IrAgCu2Al4 intermetallic (Cmm2, No. 35) by PBEsol -> Debye temperature ΘD from the average sound velocity 357.9 K
potassium lithium magnesium sulfide KLiMgS2 (I-4m2, No. 119) by MACE-MPA-0+D3(BJ) (machine-learned potential) -> formation energy -1.47 eV atom⁻¹
YScB4 (Immm) by r²SCAN -> theoretical density 4.397 g cm⁻³, mean nearest-neighbor separation 2.112 angstrom, length of lattice vector a 3.223 angstrom, cell length b 5.582 angstrom, c-axis length 7.435 angstrom, Sc-site bond length averaged over the 12 nearest neighbours 2.627 angstrom
LuAlB2O6 (R-3, No. 148) by LDA (remark: doubtful: it includes the strain energy of another functional's geometry) -> formation energy -3.23 eV atom⁻¹
MgPdAu6 intermetallic (I4/mmm, No. 139) by PBEsol (remark: without LO-TO splitting) -> highest optical phonon frequency at Γ 257 1/cm
Mo3Al intermetallic (Cmcm, No. 63), on the lattice of Ta3Al by r²SCAN (remark: doubtful: a control may not isolate what it is meant to, or may not be quite as described) -> average DOS within approximately ±0.2 eV of the Fermi level 0.556 states/eV per atom
potassium lead iridium hydride KPbIrH6 (P3m1, No. 156) by PBEsol -> theoretical lowest direct bandgap 2.134 eV
Ge2SnSi5 (Cm) by HSE06 -> atomic volume 23.7 Å3/atom
SiSn (R-3m, No. 166) by LDA -> average DOS within approximately ±0.2 eV of the Fermi level 0.249 states/eV per atom, average Fermi velocity 4.544 10⁵ m/s
gadolinium scandium oxide GdScO2 (R-3m, No. 166) by PBEsol (remark: without LO-TO splitting) -> highest optical phonon frequency at Γ 620 1/cm
AgCu2AuSn2 intermetallic (I4mm, No. 107), +5.4% shear strain between [110] and [001] by r²SCAN+SOC -> average DOS within approximately ±0.2 eV of the Fermi level 0.305 states/eV per atom
Fe2Pd3Ni intermetallic (C2/m, No. 12) by r²SCAN -> net magnetization 1.41 Bohr magnetons per atom
CrNi4 (I4/m), on the lattice of WNi4 by r²SCAN -> average DOS within approximately ±0.2 eV of the Fermi level 1.313 states/eV per atom
iron cobalt germanide FeCoGe4 (Cmmm, No. 65) by r²SCAN+rVV10 -> atomic volume 16.4 Å3/atom
palladium indium fluoride Pd2InF8 (C2/m, No. 12) by HSE06 -> softest optical mode frequency at q = 0 (negative if unstable) 62.01 1/cm
Y2ScInN4 (P4/mmm) by MACE-MPA-0 (machine-learned potential) (remark: without LO-TO splitting) -> highest optical phonon frequency at Γ 468 1/cm
Zn4SSe3 (P3m1, No. 156), -1.5% biaxial strain in the (0001) plane by evGW@r²SCAN -> theoretical E_gap 3.09 eV
BeCd3S3Se (P3m1, No. 156), at 1 GPa by PBEsol (remark: doubtful) -> static εr 10.0
Cs2NaAlH6 (Fm-3m) by LAK -> atomic volume 16.2 Å3/atom
L21 MnPd2In, -0.75% biaxial strain in the (001) plane by HSE06 -> average DOS within approximately ±0.2 eV of the Fermi level 0.337 states/eV per atom, degree of spin polarisation around EF -12.63 %, maximum local spin moment 4.526 μ_B, strain energy -0.324 meV per atom, average in-plane stress (tensile positive) -0.147 GPa; vs measured: unstrained MnPd2In (Fm-3m): ordered moment 4.3 μB (powder, for Mn, neutron diffraction)
WTiS2Se2 (R3m, No. 160), on the lattice of WSnS2Se2 by SCAN+rVV10 -> average DOS within approximately ±0.2 eV of the Fermi level 0.390 states/eV per atom
Zn2GaPN4 (I-4, No. 82) by PET-OMAD-S (machine-learned potential) -> formation energy -0.57 eV atom⁻¹
zinc oxide ZnO2 (Pa-3, No. 205), +3% biaxial strain in the (001) plane by PBEsol (remark: without LO-TO splitting) -> highest optical phonon frequency at Γ 854 1/cm
full-Heusler FeCo2Ge, +1.6% uniaxial strain along [111] by HISS -> theoretical E_gap 0.00 eV